Computed values

GGA-PBEsol gives Hf4CB3 (No. 123) a mean density of states in a window of roughly ±0.2 eV centred on E_F of 0.409 states/eV per atom, a G_Hill of 114.2 GPa, a Young's modulus E in the Hill approximation of 286.2 GPa, a C11 of 334.1 GPa, a C12 of 171.2 GPa and a C13 of 70.30 GPa.

r2SCAN+D4 predicts that KRbCa2AsSb (P4mm) has a lowest zone-centre optic mode frequency (negative when imaginary) of 45.85 1/cm, a one-third of the trace of the high-frequency dielectric tensor of 5.352 and a mean long-wavelength refractive index of 2.313.

r²SCAN gives FeTeSe (No. 31) a calculated energy gap of 0.58 eV.

GGA-PBEsol gives RuK2ClBr5 (No. 107) (remark: without LO-TO splitting) a maximum zone-center phonon frequency (no LO-TO splitting) of 310 1/cm.

r2SCAN+D3(BJ) gives Y2In2Se5S (Cm) (-4.5% uniaxial strain along [001]) a calculated smallest direct gap of 0.783 eV.

r2SCAN+D3(BJ) predicts that ZrSHCl (No. 160) (-2.4% strain applied along the [1-100] axis) has a lowest zone-centre optic mode frequency (negative when imaginary) of 185.0 1/cm.

GGA-PBEsol predicts that W4ZrSc (No. 216) has a lowest zone-centre optic mode frequency (negative when imaginary) of 130.5 1/cm.

PET-MAD-S 1.6 (machine-learned potential) gives CsZnSb (P63/mmc) an E_form of -0.53 eV per atom.

MACE-MPA-0 (machine-learned potential) gives Zn4Mn2MgO7 (No. 160) (remark: not the ground state) a B_0 of 118 GPa.

GGA-PBEsol gives wurtzite boron phosphide (No. 186) (-1.6% strain applied along the [11-20] axis) (remark: without LO-TO splitting) a maximum zone-center phonon frequency (no LO-TO splitting) of 826 1/cm. As measured, unstrained BP (zinc blende, F-43m) has a highest zone-centre phonon of 794 cm⁻¹ (300 K, Raman scattering).

GGA-PBEsol gives Ag2Te2Se (No. 12) an atomic volume of 25.2 Å3/atom.

RPA@r2SCAN gives CuAu-ordered Ga0.5Al0.5N an energy relative to the R3m phase of -0.78 meV atom⁻¹.

BEEF-vdW predicts that orpiment (diarsenic trisulfide) (remark: doubtful: it relaxed to a cell whose proportions differ from the given one's by over 8%) has an atomic volume of 28.0 Å3/atom. Experiment gives As2S3 (P21/c) a volume of 23.14 Å³/atom (diffraction).

GGA-PBEsol gives delafossite copper indium oxide (under +1.2% shear between [11-20] and [1-100]) (remark: without LO-TO splitting) a maximum zone-center phonon frequency (no LO-TO splitting) of 656 1/cm. When unstrained CuInO2 (3-layer polytype, R-3m) is measured, the highest zone-centre phonon is 678 cm⁻¹ (powder, Raman).

SevenNet-l3i5 (machine-learned potential) predicts that Ta5Bi (Cmmm) (remark: doubtful: it relaxed to a cell whose proportions differ from the given one's by over 8%) has an atomic volume of 19.2 Å3/atom.

r2SCAN0 predicts that ZnPb3STe3 (No. 160) (remark: doubtful: this method may have relaxed the cell to another structure than the given one) has an atomic volume of 31.1 Å3/atom.